Simulation summary

According to CCSD(T)//ωB97X-D3(BJ), the reaction B2Br4(g) + e⁻ → BBr2⁺(g) + BBr2(g) + 2e⁻ (parent molecule: diboron tetrabromide) (remark: not checked against measurements) has a thermochemical reaction threshold ΔE(0 K) of 11.44 eV. According to LDA on r2SCAN+rVV10 geometries, a shorted capacitor of polar (Pca21) Hf0.5Zr0.5O2 (001) between Mo(110) electrodes (8 cation planes thick, ordered alloy, bcc Mo strained to fit the film, abrupt single-domain model, polarization counted from cubic fluorite, with 1 O added for each outermost cation at its top interface, polarized away from the top interface) (remark: the same calculation in HSE06 missed its lab check) has an n-type Schottky barrier with polarisation pointing away from the interface of 1.58 eV, an electron Schottky barrier height with polarization pointing toward the interface of 1.10 eV, a Φ_p (P pointing away from the interface) of 2.39 eV and a hole barrier height for polarization directed toward the interface of 2.87 eV. According to a collision-limit estimate on ωB97M(2)//PBE0-D3(BJ), the gas-phase reaction Al(OtBu)3 → Al(OtBu)2 + OtBu (remark: not checked against measurements) has a log10(k∞,max/s⁻¹) at 200 °C of -33.1, a log10(k∞,max/s⁻¹) at 300 °C of -23.6 and a log10(k∞,max/s⁻¹) at 400 °C of -16.9. According to binary-encounter-Bethe (BEB) theory on Hartree-Fock orbitals with an ωB97M-V threshold, gaseous NbO(NH2)2 (name: diamidooxoniobium) (remark: not checked against measurements; Hartree-Fock's electronic state may differ from DFT's) has a σ_max (total electron-impact ionization) of 10.9 Å² and an electron energy at the ionization cross section maximum of 81 eV. According to r2SCAN + harmonic transition-state theory, regular network Si-O bond near the interface of a-SiO2 with an a-ZrO2 overlayer (1.4 Å into the amorphous SiO2 from interface 1, total charge 0, reaction: Si-O + H2 → Si-H + H-O) (remark: one path at one site in one model; only H's modes are counted; no tunnelling; not checked against measurements) has a forward kinetic isotope effect, k_H/k_D, at 125 °C of 1.0 and a forward kinetic isotope effect, k_H/k_D, at 400 °C of 1.4. At the r2SCAN+rVV10 level, AlMe2Cl adsorbed on hydroxylated monoclinic HfO2(001), with 7.6 bridging OH per nm² (coverage 0.95 per nm², intact) shows an adsorption-induced deformation energy of the surface of 0.64 eV, an adsorbate preparation energy of 0.69 eV, an interaction energy between the distorted adsorbate and distorted surface of -3.60 eV and a non-local van der Waals contribution to the adsorption energy of -0.43 eV. At the r2SCAN-D4/SMD//B3LYP-D4 level, the aqueous reaction HF + H4O6Si4 (SMILES O1[SiH]2O[SiH]3O[SiH]1O[SiH](O2)O3) → H5FO6Si4 (SMILES O[SiH]1O[SiH]2O[SiH](F)O[SiH](O1)O2) (undissociated molecules at 1 mol/L in pure water, no explicit solvent) (remark: checked against only a few measurements; the continuum hydrates HF too weakly) shows a ΔG_rxn at 25 °C of -89.8 kJ mol⁻¹. According to DD-PBE0, V_O in a-InGaZnO4 (cooling rate 3 K/ps) (remark: a learned potential made the glass; not checked against measurements; in r2SCAN it would probably ionise first at most sites; a larger cell would probably lower r2SCAN's barrier at most sites) has a σ(E_m,min) over sites, single vacancy hop, q = 0 of 0.53 eV. According to r2SCAN+rVV10 on rescaled PBEsol geometries, the (320) surface of AlNi [Pm-3m] (unreconstructed, vicinal to (110), second lowest-energy edge termination in PBEsol at midway chemical potentials, whose least coordinated atom is Ni with 8 neighbours, with 0.5 fewer Al atoms per period than the crystal and its terraces would have) (remark: not checked against measurements) has a work function φ of 4.73 eV. As measured, AlNi (CsCl structure (B2), Pm-3m) has a work function of 4.81 eV ((110) face, photoemission low-energy cutoff). At the optB88-vdW//r2SCAN+rVV10 level, HfCl4 adsorbed on a full inhibitor layer of acetylacetone (enol) (bound by Hacac + OH* → C5H7O2* + H2O; 3.6 per nm²) on amorphous Al2O3 with 7.2×10¹⁴ OH/cm² (1.11 nm² cell) (remark: not checked against measurements; one patch of a glass that a learned potential made; the slab has a lower form) shows a ΔE_ads for the molecularly adsorbed state (negative = stable) of -1.69 eV. At the r2SCAN+rVV10//rev-vdW-DF2 level, the reaction CH2C(O)CHCHCHC* → CH2C(O)CCHCHC* + H* on Rh(211) (remark: the same calculation in rev-vdW-DF2 missed its lab check; the slab's lower magnetic state isn't used) shows a reaction barrier measured from the adsorbed reactant of 0.86 eV. According to r2SCAN-D4//PBE0-D3(BJ), the gas-phase reaction Al(dmap)I2 → Al(CH3)I2 + CH3N(CH3)CH2CHO (dmap: 1-dimethylamino-2-propoxide) (remark: the same calculation in ωB97M-V missed its lab check on main-group barriers; the saddle lies below the separated products) has an enthalpy of activation at 298 K for a single step of 265.8 kJ mol⁻¹. According to r2SCAN+rVV10, MoO2Cl2 adsorbed on a full inhibitor layer of trimethoxy(propyl)silane (bound by Si(nPr)(OMe)3 + H* → SiC5H13O2* + CH4O; 2.8 per nm²), less one molecule per cell, on amorphous SiO2 with 4.1 OH per nm² (1.45 nm² cell) (remark: one patch of a glass that a learned potential made; the slab has a lower form) has a d(Mo_ads–O_surf), shortest of 2.37 Å, a Mo height of the precursor above the pristine layer's top heavy atom of -2.3 Å and a net Bader charge on the adsorbed molecule of -0.08 e. At the B3LYP-D4/C-PCM level, the first transition state in the aqueous cleavage of the Si-O bond of SiF3-OPO(OH)2 (a cluster model of phosphosilicate glass) by HF (3 further explicit waters, etchant at 1 mol/L, associative path; at this point: Si-F forms and H transfer) shows a distance between the central Si and the leaving O of 1.611 Å, a magnitude of the imaginary wavenumber of 215 cm^-1, a bond-forming Si–F distance of 2.306 Å and an angle between the forming bond and the leaving-group bond of 82 deg. According to r2SCAN meta-GGA, the 13 O atoms (those within 4 Å of the defect) at an O vacancy holding one H (charge +1; as H on metal; the missing O was bonded to 2 In, 1 Ga and 1 Zn; nearest metals Ga at 2.0 Å, In at 2.3 Å, In at 2.5 Å, Zn at 2.5 Å and In at 3.4 Å) in amorphous indium gallium zinc oxide with an atomic ratio of In:Ga:Zn = 5:1:3 (remark: not checked against measurements; a learned potential made the glass; without the cell's charged background, about 0.2 eV higher per unit of positive charge) has an average defect-induced change in the initial-state O 1s binding energy of the same atoms of 0.10 eV. According to PBE0-D3(BJ), the gas-phase reaction NiCl2(C2H4) → NiCl2 + C2H4 has a reactant Ni-C distance to the leaving group of 2.302 Å, a total WMBO to the leaving ligand of 0.38, a QTAIM charge of the leaving ligand in the reactant of 0.15 e and an electronic bond dissociation energy without fragment relaxation of 80 kJ mol⁻¹. According to r2SCAN+rVV10, P42/nmc HfO2 with 25 cation% Zr layered plane by plane into adjacent cation planes normal to the polar phase's c-axis (stress-free, Hf24Zr8O64 cell) (remark: not checked against measurements) has an average high-frequency dielectric constant ε_∞ of 4.85. At the B2GP-PLYP-D3(BJ)//ωB97X-D3(BJ) level, the electron-induced heterolytic cleavage InOBr → InBr⁺ + O⁻ in the gas phase (remark: not checked against measurements) shows a thermochemical reaction threshold ΔE(0 K) of 10.09 eV. At the DD-r2SCAN level, an oxygen dopant on a nitrogen site (ON) in β-Si3N4 [P63/m] (in its lowest form at each charge) (remark: a doubtful state; not checked against measurements) shows a transition level (-/+) above E_v of 4.59 eV, a pressure derivative of the (+1/-1) level position above the valence-band maximum of 9 meV/GPa and a ∂(E_CBM − ε(+1/-1))/∂P of 5 meV/GPa. According to transition-state theory on optB88-vdW//r2SCAN+rVV10, the reaction OctPO3H2 → C8H18O3P* + H* (by C-H scission; OctPO3H2 = octylphosphonic acid) on pristine W(110) (1.48 nm² cell, gas at 10 Pa) (remark: r2SCAN+rVV10 missed its lab check on sticking probabilities; assumes that the H is carried off; crowded by its periodic images; with estimated vibrations) has a common logarithm of the net per-site reaction rate in s⁻¹ at 150 °C, competition from other reactions ignored of 3.8, a common logarithm of the net per-site reaction rate in s⁻¹ at 250 °C, competition from other reactions ignored of 4.2, a common logarithm of the net per-site reaction rate in s⁻¹ at 350 °C, competition from other reactions ignored of 4.2 and a common logarithm of the net per-site reaction rate in s⁻¹ at 450 °C, competition from other reactions ignored of 4.1. At the r2SCAN meta-GGA level, a Ga dangling bond with two As and one O back-bond near the Al2O3/Ga-terminated GaAs(001) interface (0.8 Å into the GaAs from interface 1, the upper cation-terminated (001) face of GaAs against Al2O3, total charge -1, reaction: Ga-H + H in a bond of the channel → bare Ga + H2) (remark: one path at one site in one model; the H2 is bound to the site; an end point may not be fully relaxed; not checked against measurements) shows an energy of the transition state relative to the neutral dangling bond alone, H2 in the gas and an electron at the conduction edge of GaAs of 0.64 eV and an energy of the final state relative to the neutral dangling bond alone, H2 in the gas and an electron at the conduction edge of GaAs of 0.50 eV. According to optB88-vdW//rev-vdW-DF2, the reaction CH3CNCH3* → CH3CNCH2* + H* on Al/Rh-terminated RhAl(110) (remark: not checked against measurements) has a Δ_rE for separately adsorbed species of 0.67 eV. According to r2SCAN meta-GGA, a sodium dopant on a barium site (NaBa) in tetragonal TiBaO3 [P4mm] (remark: the perfect host is probably unstable at 0 K) has a d_min(Na–O), q = +1 of 2.28 Å, a distance of the Na atom from the lattice site, charge +1 of 0.28 Å, a d_min(Na–O), q = -1 of 2.52 Å and a distance of the Na atom from the lattice site, charge -1 of 0.34 Å. According to r2SCAN-D4//ωB97X-D3(BJ), the gas-phase dissociation TaMeCl3 → TaMeCl2 + Cl (remark: not checked against measurements; a ground state's spin is unsure) has a bond dissociation energy at 0 K of 4.71 eV.